* SnPt2S6 (C2/m, monoclinic), 2D sheet, number of layers: 1: HSE06@PBE calculated band gap 2.29 eV
* ZrO2 (Pca21), (100) surface, 13.1 Å film: r²SCAN0 calculated band gap 6.19 eV; vs measured: bulk ZrO2 (phase not stated): band gap = 5.8 eV (indirect)
* Sb2Te3 (R-3m, rhombohedral), 2D sheet, number of layers: 1: LDA calculated band gap 0.67 eV; vs measured: bulk Sb2Te3 (R-3m): band gap = 0.3 eV (300 K)
* WSiGe (P3_212, trigonal), (0001) slab, 6.7 Å thin film: GGA-PBEsol calculated band gap 0.00 eV
* 1T-SnSe2 (P-3m1), sheet, 1 layer: WC calculated band gap 0.70 eV; vs measured: bulk SnSe2 (P-3m1): band gap = 1.2 eV (300 K, optical absorption)
* monoclinic InSe, 2D sheet, 3 ML: PBE0@PBE calculated band gap 2.63 eV; vs measured: InSe (R3m): band gap = 1.67 eV (nanostructure, 3 layers, 300 K, Photoluminescence)
* zinc-blende AlP (F-43m): GGA-PBEsol calculated band gap 1.45 eV; vs measured: band gap = 2.45 eV (300 K, indirect)
* Bi3Sb3Se4Te5 (Cm, monoclinic), 2D sheet, number of layers: 1: HSE06@PBE calculated band gap 1.09 eV
* Sc2PtZn (Fm-3m, cubic), (110) slab, 9.3 Å thin film: LDA calculated band gap 0.00 eV
* GeSi2N4 (P2_1/m, monoclinic), (010) slab, 5.9 Å thin film: HSE03 calculated band gap 2.61 eV
* MgZnSSe (P3m1), (11-20) surface, 6.1 Å film: HSEsol calculated band gap 3.62 eV
* HfSi, (100) film, about 10 Å thick, with Ti for the outermost Hf: GGA-PBEsol calculated band gap 0.00 eV
* W2Mo2S5Se3 (Cm), sheet, 2 layers: PBE+D3(BJ) calculated band gap 1.15 eV
* PbSnTe2 (P4/mmm, tetragonal), (110) slab, 9.7 Å thin film: HSE06@PBE calculated band gap 0.70 eV
* β-Ge3N4: HSE06@PBE calculated band gap 3.61 eV
* rock-salt CaTe (Fm-3m): HSE06@PBE calculated band gap 2.32 eV; vs measured: optical gap = 4.1 eV
* Ga2AlSb3 (Imm2), (010) surface, 19.5 Å film: PBE0@PBE calculated band gap 1.72 eV
* SnGeBi4Te8 (P-1, triclinic), 2D sheet, 2 ML: HSE06@PBE calculated band gap 0.90 eV
* MoRu3 (P6_3/mmc, hexagonal): GGA-PBE calculated band gap 0.00 eV
* AgBiS (Pnma, orthorhombic), (010) slab, 6.6 Å thin film: HSE calculated band gap 1.10 eV
* Ga3P2As (Imm2): HSE06@PBE calculated band gap 2.12 eV
* wurtzite GaAs, (10-10) slab, 3.5 Å thin film: HSE06@PBE calculated band gap 2.27 eV; vs measured: bulk GaAs (zincblende, F-43m): band gap = 1.43 eV
* WMo2, slab model of the (010) surface, parent-cubic {110} orientation, thickness of about 9 Å, with replacement of the outermost molybdenum by tantalum: LDA calculated band gap 0.00 eV
* ZrPtSe2Te2 (Pm, monoclinic), 2D sheet, 2 ML: GGA-PBE calculated band gap 0.00 eV